Simulation summary

According to PBE+D3(BJ), a free-standing 2D crystal of Fe1 Nb1 Te3 [P2₁/m, monoclinic] (N = 2 layers) has an electron work function of 4.7 eV.

At the MACE-MPA-0 (machine-learned potential) level, Ge3SnSi2N8 [C2] shows a G_H of 88.43 GPa, an isotropic Young's modulus in the Voigt–Reuss–Hill (VRH) scheme of 228.8 GPa, a max. Γ phonon freq. (computed cell) of 857.0 1/cm and a mixing energy relative to Ge₃Si₃N₈ and Ge₃Sn₃N₈ in the C2 structure of 10.28 meV per atom.

At the HSE06 hybrid DFT level, a free-standing 2D crystal of Pt1 S3 Se1 Sn1 (remark: doubtful) shows an electron affinity χ of 4.5 eV.

At the DFT-LDA level, Nb-site Hf in C1 Nb1 Ta1 [P3m1, trigonal] (x_Hf = 25%) shows an electronic DOS in a window of about ±0.4 eV centered on the Fermi energy of 0.449 states/eV per atom.

At the DFT (PBEsol) level, Ga1 Na1 Te2 [I4/mcm, tetragonal] shows a bulk modulus B of 26 GPa.

At the r²SCAN+rVV10 level, Hf2 Se3 Te1 [P3̄m1, trigonal] shows a calculated band-gap energy of 0.0 eV.

According to DFT (PBEsol), a neutral vacancy on the Sn sublattice in zinc tin nitride (ZnSnN₂) [R3m, rhombohedral] (28-site supercell) (remark: doubtful: the moment doesn't fit the electron count, so bands are partly filled on this k-mesh) has a calculated energy of the lowest unoccupied state relative to the highest occupied state of 0.000 eV.

At the HSE06@PBE level, the (11-20) surface of Ga2AlAs3 [P3m1] (6.0 Å film) shows an ionisation energy of 5.5 eV.

According to DFT (PBEsol), the (112̄0) facet of As2 Ga5 P1 Sb2 [R3m, rhombohedral] (d_slab = 4.1 Å) has a ⟨d_NN⟩ of 2.415 angstrom, a separation of the film's two opposite outermost atomic planes of 2.975 angstrom and a minimum nearest-neighbour distance of 2.293 angstrom.

According to r2SCAN meta-GGA, P-site Se in Al1 As1 Ga1 P1 [Pmm2, orthorhombic] (x_Se = 25%) has a calculated maximum gap around the Fermi energy of 1.143 eV and a calculated energy of the lowest unoccupied state relative to the highest occupied state of 0.000 eV.

According to SCAN, neutral Ti on the W site in Al6 Ti1 W1 [P4/mmm, tetragonal] (32-site supercell) has an electronic DOS in a window of about ±0.4 eV centered on the Fermi energy of 0.294 states/eV per atom.

According to DFT (PBEsol), neutral Mn on the Co site (12-fold site) in B6 Co21 Mn2 [Fm3̄m, cubic] (29-site supercell) has an electronic DOS in a window of about ±0.4 eV centered on the Fermi energy of 1.229 states/eV per atom, a spin polarisation in the vicinity of the Fermi level of -25.75 %, a net μ_spin per cell of 28.51 μ_B and a largest local magnetic moment (spin contribution) of 2.844 μ_B.

At the DFT (PBE) level, the (111) surface of Cs2IrCl6 [Fm-3m] (17.5 Å film) shows a calculated band-gap energy of 0.0 eV.

At the r2SCAN meta-GGA level, O-site As in rutile-type ruthenium dioxide (1 out of 16) shows an electronic DOS in a window of about ±0.4 eV centered on the Fermi energy of 0.610 states/eV per atom.

According to DFT (PBE), the (11-20) surface of α-Ti [P63/mmc] (7.3 Å film) has an electron work function of 3.2 eV. As measured, Ti (P63/mmc) has a work function of 4.1 eV (approximate value, photoelectric threshold).

According to DFT (PBE), M'-YTaO4 [P2/c] has an E_f of -3.3 eV per atom. Experiment gives YTaO4 (P2/c) a formation enthalpy of -2067 kJ/mol (M' monoclinic, powder, 298 K, oxide melt solution calorimetry with literature oxide enthalpies).

At the DFT (PBEsol) level, Sr substituting for Ca in CaPt5 [P6/mmm] (1 in 6) shows a unit-cell parameter a of 5.326 angstrom, a c lattice constant of 4.372 angstrom, an average distance from the dopant site to its 18 nearest neighbors of 3.339 angstrom and a change in average atomic volume of 0.469 %.

According to r2SCAN meta-GGA, C1 N1 Ti2 [Cmmm, orthorhombic] has a cell volume per atom of 10 Å3/atom.

According to DFT (PBE), Al4 Cu1 Pt1 [I422, tetragonal] has an electronic DOS in a window of about ±0.4 eV centered on the Fermi energy of 0.353 states/eV per atom.

At the r²SCAN+rVV10 level, a neutral S vacancy (next to 1 Pt and 2 Sn) in SnPtS4 [P2/m] (24-atom cell, from the pure elements) (remark: doubtful: it includes the strain energy of another functional's geometry) shows a formation enthalpy of 1.9 eV.

According to PW91, Zr2SiGe [P21/m] (remark: doubtful: it includes the strain energy of another functional's geometry) has an E_f of -0.9 eV per atom.

According to DFT (PBEsol), Ga-site Cu in Ga1 Si1 V6 [Pm3̄, cubic] (1 out of 4) has a unit-cell parameter a of 4.693 angstrom, an average distance from the dopant site to its 12 nearest neighbors of 2.627 angstrom and a change in average atomic volume of -0.573 %.

According to DFT (PBE), Te-site Sb (site 5 of 5) in Cd1 Hg6 Se2 Te5 [R3m, rhombohedral] (x_Sb = 20%) has a unit-cell parameter a of 4.587 angstrom, a c lattice constant of 80.12 angstrom, an average distance from the dopant site to its 4 nearest neighbors of 2.837 angstrom and a change in average atomic volume of -0.809 %.

At the DFT (PBE) level, the (100) surface of theta-Al2O3 [C2/m] (17.4 Å film) shows an ionisation energy of 6.8 eV.

According to HSE06 hybrid DFT, palladium diphosphide (PdP₂) [C2/c, monoclinic] has a calculated direct gap E_g,dir of 1.312 eV.

At the SCAN level, Cr substituting for Sn in Cd2Sn2GeO8 [P-1] (1 in 4) (remark: doubtful: the run may have ended in a false, metastable or unconverged electronic or spin state) shows a calculated maximum gap around the Fermi energy of 0.678 eV and a calculated energy of the lowest unoccupied state relative to the highest occupied state of 0.558 eV.

At the DFT (PBEsol) level, the (0 1 0) facet of lead sulfite (PbSO₃) [P2₁/m, monoclinic] (d_slab = 10.6 Å) shows a surface energy γ of 0.4 J m-2.

At the PBE+D3 level, the (1 0 0) facet of Mg5 O7 Zn2 [C2/m, monoclinic] (d_slab = 9.4 Å) shows an electron affinity χ of 2.5 eV.

According to DFT (PBEsol), the (1 0 1) facet of MoSi2-type FeAl₂ (d_slab = 14.0 Å) (remark: doubtful) has a calculated band-gap energy of 0.0 eV.

According to DFT (PBEsol), the (1 0 0) facet of Se1 Te1 [C2, monoclinic] (d_slab = 16.7 Å) (remark: doubtful: the gap is so narrow that the bands may be crossed or inverted) has a calculated direct gap E_g,dir of 0.385 eV. Measurements on bulk Se0.5Te0.5 (alloy, P3121) find an optical gap of 0.75 eV (approximate, nominal composition, optical absorption).

At the DFT-LDA level, a free-standing 2D crystal of Mo1 S4 W1 [Pmma, orthorhombic] (N = 2 layers) shows an electron affinity χ of 4.2 eV.

According to MS2, zinc-blende GaP [F-43m] has a calculated maximum gap around the Fermi energy of 1.938 eV and a calculated energy of the lowest unoccupied state relative to the highest occupied state of 1.938 eV. In experiments on it, the band gap is 2.26 eV (approximate).